First-principles data

Heusler SnCo₂Sc by DFT (r2SCAN) -> largest atomic moment 1.31 μB, magnetisation 0.00 T, size of the spin polarisation at Fermi level 0.00 %, lead of parallel spins over the best other order -57 meV per magnetic atom; vs measured: ordered moment = 0.55 μB (for Co, magnetization at 5 K), saturation moment per atom = 0.255 μB (at 4.2 or 5 K)